First-principles data

Ga3Al2As5 in R3m was studied in PBE, where its V/N equals 24 Å³/atom. Within LDA, ZnSnO<sub>2</sub> in P4/nmm, tetragonal is found to have a V/N of 16 Å³/atom. SiO2 in P41212 (at 4 GPa) was studied in PBEsol, where its V/N equals 12 Å³/atom. Measurements on SiO2 (P41212) at ambient pressure find a volume of 14.11 Å³/atom (10 K, diffraction). Si<sub>3</sub>C<sub>2</sub>Ge in Pmm2, orthorhombic (biaxial ε<sub>∥</sub> = +0.8%, (010) plane) was studied in PBEsol (remark: doubtful: the k-mesh, or the interpolation on it, may be too coarse), where its V/N equals 13 Å³/atom. Within PBE, TiVO<sub>4</sub> in Cmmm, orthorhombic (biaxial ε<sub>∥</sub> = +1.5%, (100) plane) is found to have a V/N of 11 Å³/atom. Fe4SbP in P4mm was studied in PBE, where its V/N equals 13 Å³/atom. Within PET-OMAD-S (machine-learned potential), WIr3O8 in R-3 is found to have a V/N of 10 Å³/atom. Nb2MoN3 in P-6m2 (+1.5% uniaxial strain along [1-100]) was studied in MACE-MPA-0 (machine-learned potential), where its V/N equals 11 Å³/atom. Within PBEsol, GaAlAs<sub>2</sub> in P3m1, trigonal (biaxial ε<sub>∥</sub> = -1.5%, (0001) plane) is found to have a V/N of 22 Å³/atom. Within LDA, SnO2 in P3121 is found to have a V/N of 14 Å³/atom. In the lab, SnO2 (P42/mnm) shows a volume of 11.92 Å³/atom (diffraction). HfTi<sub>3</sub>N<sub>4</sub> in Pm-3m, cubic was studied in PBE, where its V/N equals 10 Å³/atom. tetragonal tungsten disilicide in I4/mmm, tetragonal (biaxial ε<sub>∥</sub> = -3.6%, (001) plane) was studied in PBEsol, where its V/N equals 13 Å³/atom. Experiment gives unstrained WSi2 (I4/mmm) a volume of 13.48 Å³/atom (diffraction).